Calculated properties

Formula  Space group  System  Method  Remark  Result  observed
Ca₂SeH₂  I4/mmm, tetragonal  -  r2SCAN-L  -  calculated band gap E_g 2.27 eV  -
AlInTe₂  I4/mcm, tetragonal  -  r²SCAN  -  calculated direct band gap 0.229 eV  -
MgSc3O  Pm-3m  -  RPA@r2SCAN  -  formation enthalpy -1.28 eV/atom  -
AuIrSc₄  P4/mmm, tetragonal  -  PET-OMat-S (machine-learned potential)  -  elastic stiffness c44 51.09 GPa; Hill-averaged Poisson ratio 0.316; polycrystalline longitudinal elastic wave velocity v_l 4.040 km s⁻¹; polycrystalline transverse sound velocity 2.098 km s⁻¹; Debye temperature (elastic) 254.2 K  -
Ga₂ScLa  P4/mmm, tetragonal  +0.5% axial strain in the [001] direction  mBEEF  -  V/N 22.4 A^3/atom  -
TaZr₂N₃  C2/m, monoclinic  -  r²SCAN  -  V/N 11.5 A^3/atom  -
Co₂MnLa  R3̄m, rhombohedral  -  r²SCAN  -  net spin moment 1.50 μB per atom  -
In₄P₃Sb  I4̄2m, tetragonal  -  N12  -  polycrystalline transverse sound velocity 2.467 km s⁻¹; Debye temperature (elastic) 272.4 K  -
Pt₂BaAs  I4̄2d, tetragonal  -2% axial strain in the [110] direction  HSE06  -  total energy per atom referenced to zero strain 1.012 meV per atom; stress along the uniaxial loading direction (positive for tension) -0.606 GPa  -
WTi₂Si₂  P4/mbm, tetragonal  -  r²SCAN  -  V/N 14.7 A^3/atom  -
AuTi₆As₂  P6̄2m, hexagonal  -  PBEsol  -  formation enthalpy -0.68 eV/atom  -
TiSiC₂  R3m, rhombohedral  -  PET-OMAD-S (machine-learned potential)  -  V/N 11.6 A^3/atom  -
In₂S₃  Cm, monoclinic  -  PET-MAD-S 1.6+D3(BJ) (machine-learned potential)  -  V/N 22.7 A^3/atom  In2S3 (R-3c): volume 21.83 Å³/atom (diffraction)
gamma-Si₃N₄  Fd3̄m, cubic  +2.4% axial strain in the [001] direction  GFN1-xTB (tight binding)  -  total energy per atom referenced to zero strain 6.324 meV per atom; stress along the uniaxial loading direction (positive for tension) 9.324 GPa  -
AlGaNAs  Pmn2₁, orthorhombic  -  vdW-DF3-opt2  doubtful: it includes the strain energy of another functional's geometry  formation enthalpy -0.36 eV/atom  -
SiGe  Fmmm, orthorhombic  biaxially strained by -1% in the (001) plane  AM05  -  V/N 22.5 A^3/atom  -